Computed values

As measured, Ni (Fm-3m) has a = 3.51 Å (ground state). At the r2SCAN level, nickel shows a lattice constant a of 3.476 Å.

According to r2SCAN, SrFeCr2O8 (P-3m1) has a lattice constant a of 5.405 Å and a cell length c of 6.754 Å.

According to r2SCAN, a substitutional Se impurity at the Si site (Se_{Si}) in cadmium silicon diphosphide chalcopyrite (1 out of 8) has a lattice constant a of 5.719 Å, a cell length c of 10.64 Å, a ⟨d⟩ from the doped site to its 4 NNs of 2.511 Å and a change in average atomic volume of 2.362 %.

When SrSnO3 (Pnma) is measured, a = 4.033 Å (on the paper's own axes). At the PBEsol level, orthorhombic strontium tin oxide (Pnma, #62) shows a lattice constant a of 5.738 Å, a lattice parameter b of 8.077 Å and a cell length c of 5.706 Å.

At the r2SCAN level, Mo substituting for Ni in L12 MnNi3 (Pm-3m) (4.17% Mo) (remark: doubtful) shows a lattice constant a of 3.565 Å, a ⟨d⟩ from the doped site to its 12 NNs of 2.559 Å and a change in average atomic volume of 1.405 %.

At the r2SCAN level, a substitutional Mn impurity at the Co site (Mn_{Co}) (site 2 of 2) in Co₄Pt₅Ni (P4/mmm, #123) (12.5% Mn doping) shows a lattice constant a of 2.698 Å, a cell length c of 18.46 Å, a ⟨d⟩ from the doped site to its 12 NNs of 2.708 Å and a change in average atomic volume of 1.126 %.

According to r2SCAN, a substitutional Co impurity at the Sn site (Co_{Sn}) in hexagonal Ni₃Sn (1 out of 6) has a lattice constant a of 5.197 Å, a cell length c of 4.184 Å, a ⟨d⟩ from the doped site to its 12 NNs of 2.538 Å and a change in average atomic volume of -2.401 %.

According to r2SCAN, Cu₆ZnAl (P6̄m2, #187) has a lattice constant a of 5.139 Å and a cell length c of 4.203 Å.

According to r2SCAN, a substitutional N impurity at the O site (N_{O}) (5-fold site) in Ba₂CuWO₆ (I4/mmm, #139) (1 out of 24) has a lattice constant a of 5.820 Å, a cell length c of 7.840 Å, an avg. dopant–NN distance of 1.799 Å and a change in average atomic volume of -1.524 %.

At the r2SCAN level, a substitutional Cu impurity at the Ga site (Cu_{Ga}) in MAX-phase V₂GaC (1 out of 8) shows a lattice constant a of 2.910 Å, a cell length c of 12.81 Å, a ⟨d⟩ from the doped site to its 12 NNs of 2.802 Å and a change in average atomic volume of -0.298 %.

In experiments on CuInO2 (R-3m), a = 3.292, c = 17.388 Å (diffraction). At the HSE06 level, delafossite copper indium oxide (R3̄m, #166) shows a lattice constant a of 3.310 Å and a cell length c of 17.34 Å.

At the r2SCAN level, a substitutional Pb impurity at the In site (Pb_{In}) in Ir₅In₂Sn₅ (I4mm, #107) (1 out of 6) shows a lattice constant a of 8.602 Å, a cell length c of 6.492 Å, a ⟨d⟩ from the doped site to its 10 NNs of 3.046 Å and a change in average atomic volume of 0.525 %.

According to r2SCAN, Ba3ScFe2O9 (P-3m1) has a lattice constant a of 5.633 Å and a cell length c of 6.903 Å.

At the r2SCAN level, TaFeRhZn (F4̄3m, #216) shows a lattice constant a of 6.020 Å, a crystallographic density Dx of 12.33 g/cm3, a mean distance to the closest neighbouring atom of 2.607 Å and a shortest interatomic contact of 2.607 Å.

According to r2SCAN, Al substituting for Ga (5-fold site) in Sr3Mg3Ga8 (C2/m) (1 in 16) has a lattice constant a of 14.54 Å, a lattice parameter b of 10.02 Å, a cell length c of 4.477 Å, a ⟨d⟩ from the doped site to its 5 NNs of 2.705 Å and a change in average atomic volume of 0.311 %.

At the r2SCAN level, a substitutional Cd impurity at the Ti site (Cd_{Ti}) in Ti₃InN (R3̄m, #166) (1 out of 21) shows a lattice constant a of 6.010 Å, a cell length c of 7.293 Å, a ⟨d⟩ from the doped site to its 2 NNs of 2.355 Å and a change in average atomic volume of 1.421 %.

At the r2SCAN level, SnGe₅ (Cm, #8) shows a lattice constant a of 7.105 Å, a lattice parameter b of 12.33 Å and a cell length c of 6.752 Å.

At the r2SCAN level, a substitutional Si impurity at the Pd site (Si_{Pd}) in B2 PdCu (Pm3̄m, #221) (1 out of 16) shows a lattice constant a of 2.971 Å, a ⟨d⟩ from the doped site to its 8 NNs of 2.502 Å and a change in average atomic volume of -0.850 %.

At the r2SCAN level, Pd₂Au (I4/mmm, #139) shows a lattice constant a of 2.802 Å and a cell length c of 12.04 Å.

At the r2SCAN level, PtPd2In (P4/mmm) shows a lattice constant a of 4.039 Å and a cell length c of 3.950 Å.

According to r2SCAN, Sr₂AgGa (P2₁/m, #11) has a lattice constant a of 6.088 Å, a lattice parameter b of 4.742 Å and a cell length c of 9.060 Å.

According to r2SCAN, La₅PSe₄ (I4/mmm, #139) has a lattice constant a of 4.309 Å, a cell length c of 30.51 Å, a crystallographic density Dx of 6.104 g/cm3, a mean distance to the closest neighbouring atom of 3.015 Å and a shortest interatomic contact of 2.935 Å.

At the r²SCAN+D3(BJ) level, a substitutional Sn impurity at the Ti site (Sn_{Ti}) in 1T-titanium disulphide (1 out of 9) shows a lattice constant a of 3.443 Å, a cell length c of 5.727 Å, a ⟨d⟩ from the doped site to its 6 NNs of 2.530 Å and a change in average atomic volume of 2.837 %.

At the r2SCAN level, Ga₂B₂As₃Sb (P1, #1) shows a lattice constant a of 3.739 Å, a lattice parameter b of 6.536 Å, a cell length c of 6.633 Å, a crystallographic density Dx of 5.505 g/cm3, a mean distance to the closest neighbouring atom of 2.210 Å and an average distance between Ga and its 4 nearest neighbours of 2.460 Å.